| compound | space group | case | experiment | functional | remark | result |
|---|---|---|---|---|---|---|
| K2LiNaSeTe | No. 24 | - | - | PET-MAD-S 1.6 (machine-learned potential) | - | lowest zone-centre optic mode frequency (negative when imaginary) 56.51 1/cm |
| CdCuOS | No. 129 | biaxially strained by +1.5% in the (100) plane | - | TM | - | D(E) averaged from about 0.2 eV below to about 0.2 eV above E_F 0.250 states/eV per atom |
| HfPd5 | No. 65 | - | - | DFT-PBEsol | - | E_f -0.63 eV atom⁻¹ |
| alpha-B | - | uniaxial strain ε = +2.25% along [11-20] | B (amorphous): smallest direct gap 2.08 eV (298 K, onset of direct absorption, tentative assignment, 0.37 um film, optical absorption) | r2SCAN0 | - | theoretical smallest valence-to-conduction band gap at the same k-point 3.414 eV |
| Ru2Ti | No. 227 | - | - | DFT-r2SCAN | - | E_f -0.18 eV atom⁻¹ |
| CaAgZnSi2 | I-4m2 | - | - | DFT-HSE06 | - | compression modulus 77 GPa |
| AlB3PSb3 | No. 160 | - | - | DFT-PBEsol | without LO-TO splitting | maximum zone-center phonon frequency (no LO-TO splitting) 595 1/cm |
| Hg2SeTe2Zn | No. 44 | - | - | Stillinger-Weber (force field) | - | lowest zone-centre optic mode frequency (negative when imaginary) 47.40 1/cm |
| Ge2Ir | No. 58 | - | - | WC | - | D(E) averaged from about 0.2 eV below to about 0.2 eV above E_F 0.417 states/eV per atom |
| wurtzite InSb | No. 186 | uniaxial strain ε = +0.75% along [0001] | unstrained InSb (F-43m): volume 33.85 Å³/atom (diffraction) | r2SCAN+D4+SOC | - | V/N 35.0 Å³ per atom |
| Ca3S8SiSr3 | No. 166 | - | - | DFT-HSE06 | - | theoretical VBM–CBM gap 2.14 eV |
| Al3C2GaO2 | No. 42 | - | - | DFT-r2SCAN | - | V/N 11.4 Å³ per atom |
| GeSi3 | No. 115 | biaxially strained by +0.75% in the (001) plane | - | sX-LDA | - | theoretical smallest valence-to-conduction band gap at the same k-point 0.792 eV |
| Na8OSe3 | No. 221 | - | - | DFT-HSE06 | - | theoretical VBM–CBM gap 2.62 eV |
| In3Al4P6As | R3m | - | - | GFN1-xTB (tight binding) | - | V/N 23.5 Å³ per atom |
| B4Fe2Ni4PdPt | No. 38 | - | - | MS1 | doubtful: it includes the strain energy of another functional's geometry | E_f -0.13 eV atom⁻¹ |
| S2Zr | No. 186 | at the lattice parameters of VS2 | - | PBEsol+SOC | - | D(E) averaged from about 0.2 eV below to about 0.2 eV above E_F 0.304 states/eV per atom |
| Ge4MoSi4Ti2W | No. 21 | - | - | DFT-PBEsol | - | V/N 14.3 Å³ per atom |
| Ag3F7Sn | No. 8 | at 8 gigapascals | - | DFT-HSE06 | - | theoretical smallest valence-to-conduction band gap at the same k-point 2.438 eV |
| InLaTe2 | No. 160 | uniaxial strain ε = -1% along [11-20] | - | DFT (LDA) | - | strain-induced change in total energy 0.317 meV/atom; uniaxial stress (+ tensile, − compressive) -0.281 GPa |
| Ba3O9Y4 | No. 148 | - | - | DFT-r2SCAN | - | lowest zone-centre optic mode frequency (negative when imaginary) -133.8 1/cm; average high-frequency dielectric constant 3.910; n_∞ (orientational average) 1.977; birefringence (n_e − n_o) 0.029 |
| ZrW | Fd-3m | - | - | r2SCAN+SOC | - | D(E) averaged from about 0.2 eV below to about 0.2 eV above E_F 1.062 states/eV per atom; mean Fermi speed 5.203 10⁵ m/s |
| TaPd6Zn | P4/mmm | - | - | MACE-MPA-0 (machine-learned potential) | - | lowest zone-centre optic mode frequency (negative when imaginary) 93.46 1/cm |
| Mn2SiW | No. 225 | - | - | DFT-PBEsol | without LO-TO splitting | maximum zone-center phonon frequency (no LO-TO splitting) 343 1/cm |